First-principles data

C₆H₁₀EuN₃O₁₁P₂ (space group C2/c) / r²SCAN+rVV10 (remark: without LO-TO splitting) / highest zone-center phonon 3394 cm⁻¹
F12 P2 Sr1 (space group P-4m2) / r²SCAN+rVV10 (remark: without LO-TO splitting) / highest zone-center phonon 923 cm⁻¹
Zr2Co (space group I4/mcm) / DFT (r2SCAN) (remark: without LO-TO splitting) / highest zone-center phonon 213 cm⁻¹
Al1 O6 Sc2 V1 (space group R3) / r²SCAN+U (remark: without LO-TO splitting) / highest zone-center phonon 694 cm⁻¹
hexagonal YInO<sub>3</sub> (space group P6<sub>3</sub>cm) / DFT (r2SCAN) (remark: without LO-TO splitting) / highest zone-center phonon 640 cm⁻¹; vs observed: highest zone-centre phonon = 611 cm⁻¹ (powder, 295 K, Raman)
Al2 As4 Ba2 Ca1 (space group C2/m) / r²SCAN+rVV10 (remark: without LO-TO splitting) / highest zone-center phonon 383 cm⁻¹
BaInAlF6 (space group P3m1) / DFT (r2SCAN) (remark: without LO-TO splitting) / highest zone-center phonon 577 cm⁻¹
Hf2 Mg1 O5 (space group Cmcm) / DFT (r2SCAN) (remark: without LO-TO splitting) / highest zone-center phonon 746 cm⁻¹
hexagonal NiSe / DFT (r2SCAN) (remark: without LO-TO splitting) / highest zone-center phonon 208 cm⁻¹
CdZnO2 (space group Pmn21) / DFT (r2SCAN) (remark: without LO-TO splitting) / highest zone-center phonon 536 cm⁻¹
Ba3 Ir1 Mn2 O9 (space group R-3m) / r²SCAN+U (remark: without LO-TO splitting) / highest zone-center phonon 657 cm⁻¹
Ag2InGaSe4 (space group I-4) / r²SCAN+rVV10 (remark: without LO-TO splitting) / highest zone-center phonon 241 cm⁻¹
Co3 Fe5 (space group Im-3m) / DFT (r2SCAN) (remark: without LO-TO splitting) / highest zone-center phonon 325 cm⁻¹
Na5 P3 Sn1 (space group P2<sub>1</sub>/c) / DFT (r2SCAN) (remark: without LO-TO splitting) / highest zone-center phonon 324 cm⁻¹
Co1 O4 Sb2 (space group P4<sub>2</sub>/m) / r²SCAN+U (remark: without LO-TO splitting) / highest zone-center phonon 734 cm⁻¹
scheelite-type BaWO<sub>4</sub> (space group I4<sub>1</sub>/a) / DFT (r2SCAN) (remark: without LO-TO splitting) / highest zone-center phonon 938 cm⁻¹; vs observed: highest zone-centre phonon = 926 cm⁻¹ (scheelite, single crystal, 300 K, Raman scattering)
Ir1 La3 O7 (space group Cmcm) / PBEsol+U (remark: has imaginary modes; without LO-TO splitting) / highest zone-center phonon 665 cm⁻¹
PbMgF6 (space group R-3) / DFT (r2SCAN) (remark: without LO-TO splitting) / highest zone-center phonon 565 cm⁻¹
Rb3InS3 (space group C2/m) / r²SCAN+rVV10 (remark: without LO-TO splitting) / highest zone-center phonon 338 cm⁻¹
Cu1 Gd2 O4 (space group Cmce) / DFT (r2SCAN) (remark: without LO-TO splitting) / highest zone-center phonon 605 cm⁻¹; vs observed: Cu1 Gd2 O4 (I4/mmm): highest zone-centre phonon = 545 cm⁻¹ (single crystal, 300 K, infrared reflectance)
C<sub>18</sub>H<sub>16</sub>MnN<sub>5</sub>O<sub>4</sub> (space group P-1) / r²SCAN+rVV10 (remark: without LO-TO splitting) / highest zone-center phonon 3199 cm⁻¹
MgCdO2 (space group Cm) / DFT (r2SCAN) (remark: without LO-TO splitting) / highest zone-center phonon 553 cm⁻¹
CuAu-ordered CuAlSe<sub>2</sub> / r²SCAN+rVV10 (remark: without LO-TO splitting) / highest zone-center phonon 377 cm⁻¹
La<sub>2</sub>(C<sub>3</sub>H<sub>2</sub>O<sub>6</sub>)<sub>3</sub>·6H<sub>2</sub>O (space group R32) / r²SCAN+rVV10 (remark: without LO-TO splitting) / highest zone-center phonon 3577 cm⁻¹
Cl5 Cs3 I2 Sn2 (space group I4/mmm) / r²SCAN+rVV10 (remark: has imaginary modes; without LO-TO splitting) / highest zone-center phonon 195 cm⁻¹
Sb3 Sc1 Te6 (space group R-3m) / r²SCAN+rVV10 (remark: without LO-TO splitting) / highest zone-center phonon 215 cm⁻¹
Ba1 Cr1 O8 P2 (space group P-3) / r²SCAN+U (remark: without LO-TO splitting) / highest zone-center phonon 1138 cm⁻¹
ZnZrF6 (space group Fm-3m) / DFT (r2SCAN) (remark: has imaginary modes; without LO-TO splitting) / highest zone-center phonon 663 cm⁻¹
Ag1 B1 S2 (space group P2<sub>1</sub>) / DFT (r2SCAN) (remark: without LO-TO splitting) / highest zone-center phonon 911 cm⁻¹
Al2 Ca1 P2 (space group P6<sub>3</sub>/mmc) / DFT (r2SCAN) (remark: without LO-TO splitting) / highest zone-center phonon 450 cm⁻¹
Ho2 Mg1 Se4 (space group Fd-3m) / r²SCAN+rVV10 (remark: without LO-TO splitting) / highest zone-center phonon 261 cm⁻¹
Ba4 O10 Sn3 (space group I4/mmm) / DFT (r2SCAN) (remark: without LO-TO splitting) / highest zone-center phonon 686 cm⁻¹